Calculations on LaPtGeN in P4/nmm with vdW-DF3-opt2 yield a density of states within about 0.2 eV of the Fermi level of 0.369 states/eV per atom.
With DFT-HSE06, we obtain for Mg5 Na1 in P6/mmm, #191 an elastic constant C33 of 69.60 GPa, an elastic constant C44 of 17.54 GPa, a Poisson's ratio (Hill average) of 0.201, a longitudinal speed of sound in a polycrystal of 5.947 km/s, a transverse speed of sound in a polycrystal of 3.639 km/s and an elastic Debye temperature of 398.3 K.
Calculations on SrCuMnGe2 in I-4m2 with MACE-MPA-0 (machine-learned potential) yield a shear modulus (Hill average) of 37.17 GPa, a Young's modulus (Hill average) of 92.56 GPa, an elastic constant C11 of 114.0 GPa, an elastic constant C12 of 17.89 GPa, an elastic constant C13 of 46.65 GPa and an elastic constant C33 of 94.53 GPa.
With DFT-r2SCAN, we obtain for Hg1 In1 La1 S3 in Cmcm, #63 (+1% uniaxial strain along [100]) a lattice constant a of 4.321 Å, a lattice constant b of 14.70 Å, a lattice constant c of 10.76 Å, a density of 5.348 g/cm³, a mean distance to the nearest neighbour of 2.594 Å and a shortest distance from In to its first shell of neighbours of 2.784 Å.
With SOGGA11, we obtain for Fe2 La1 O1 in Imma, #74 a net magnetic moment of 0.13 μB/atom.
With MACE-MPA-0 (machine-learned potential), we obtain for H4 I3 N1 Sn1 in R3, #146 a formation energy of -0.61 eV/atom.
Measurements on AgAlS2 (chalcopyrite, I-42d) find a refractive index of 2.3. With r2SCAN50, we obtain for silver aluminium sulfide in R3m, #160 an onset of strong absorption (10 per μm) of 6.188 eV, a reflectance at 589 nm of 14.88 %, a refractive index at 589 nm of 2.256, an extinction coefficient at 589 nm of 0.000, a refractive index at 193 nm of 3.196 and an extinction coefficient at 193 nm of 0.300.
With DFT-HSE06, we obtain for Ge2Sn3ZnO6 in P4mm (at 2 GPa) a computed smallest direct gap of 1.631 eV and a hole mass (harmonic mean over directions) of 1.258 m_e.
With MACE-MPA-0 (machine-learned potential), we obtain for Mo2 Si10 Ta1 V2 in I4/mmm, #139 a bulk modulus of 224 GPa.
Calculations on Ag1 O2 Sc1 in P63/mmc, #194 with DFT-PBEsol yield a hole mass (harmonic mean over directions) of 1.470 m_e, a shear modulus (Hill average) of 40.18 GPa, a Young's modulus (Hill average) of 109.8 GPa, an elastic constant C11 of 210.7 GPa and an elastic constant C12 of 69.36 GPa.
Calculations on C3H6N10Te3 in P1 (at 2 GPa) with rVV10 yield a density of states within about 0.4 eV of the Fermi level of 0.152 states/eV per atom.
When SiC (24-layer polytype, R3m) is measured, the volume is 10.37 Å³/atom (diffraction). With DFT (LDA), we obtain for silicon carbide in P4122, #91 a volume of 10.7 Å³/atom.
With DFT (LDA), we obtain for Be1 Mn1 Se2 in P-4m2, #115 (spins up-up-down) a largest spin moment on one atom of 4.039 μB and an energy relative to the parallel start of -189.6 meV per Mn atom.
With PET-OMat-S (machine-learned potential), we obtain for Hf2 Os1 P2 Pd1 in P-4m2, #115 (remark: without LO-TO splitting) a highest zone-center phonon frequency of 283 cm-1.
Calculations on PdV2S6 in C2/m with rev-vdW-DF2 yield a formation energy of -0.76 eV/atom.
With PET-OMAD-S (machine-learned potential), we obtain for K2 Pd1 S2 in Cmc21, #36 a shear modulus (Hill average) of 14.44 GPa, a Young's modulus (Hill average) of 38.01 GPa, an energy relative to the Immm structure of 17.70 meV/atom, a Poisson's ratio (Hill average) of 0.316, a longitudinal speed of sound in a polycrystal of 3.976 km/s and a transverse speed of sound in a polycrystal of 2.061 km/s.
Calculations on Ni1 Pd5 Si6 in C2/m, #12 with DFT-r2SCAN (remark: doubtful: it includes the strain energy of another functional's geometry) yield a formation energy of -0.16 eV/atom.
With DFT-PBEsol, we obtain for In1 O4 Sn1 in I-4m2, #119 (-2.4% biaxial strain in the (110) plane) a volume of 14.2 Å³/atom.
Calculations on titanium dichloride in Fmm2, #42 (-0.5% biaxial strain in the (010) plane) with HSE06+D3 (remark: doubtful) yield a hole mass (harmonic mean over directions) of 0.664 m_e.
Calculations on Pd7 Zr1 in Fm-3m, #225 (at 3 GPa) with optPBE-vdW yield a density of states within about 0.2 eV of the Fermi level of 0.820 states/eV per atom, a shear modulus (Hill average) of 61.04 GPa, a Young's modulus (Hill average) of 164.4 GPa, an elastic constant C11 of 223.1 GPa, an elastic constant C12 of 156.6 GPa and an elastic constant C44 of 91.57 GPa.
Calculations on Cr1 P1 Pt5 in P4/mmm, #123 (spins parallel) with DFT-r2SCAN yield a volume of 15.1 Å³/atom.
Calculations on Fe6 Ge1 In1 in P4/mmm, #123 with DFT-PBEsol yield a density of states within about 0.2 eV of the Fermi level of 0.536 states/eV per atom, a spin polarisation near the Fermi level of -62.29 % and a largest spin moment on one atom of 2.400 μB.
When unstrained BiFeO3 (R3c) is measured, the ordered moment is 3.8 μB (for Fe, approximate). With DFT-PBEsol, we obtain for rhombohedral bismuth ferrite in R3c, #161 (+1.8% shear strain between [1-100] and [11-20]) a hole mass (harmonic mean over directions) of 2.962 m_e, a largest spin moment on one atom of 3.519 μB, an energy relative to the unstrained cell of 0.536 meV/atom and a shear stress of 0.790 GPa.
Calculations on Co3Pt in P-6m2 with r2SCAN+rVV10 yield a density of states within about 0.2 eV of the Fermi level of 0.750 states/eV per atom, a mean Fermi velocity of 3.768 10⁵ m/s, a spin polarisation near the Fermi level of -60.83 % and a largest spin moment on one atom of 1.949 μB.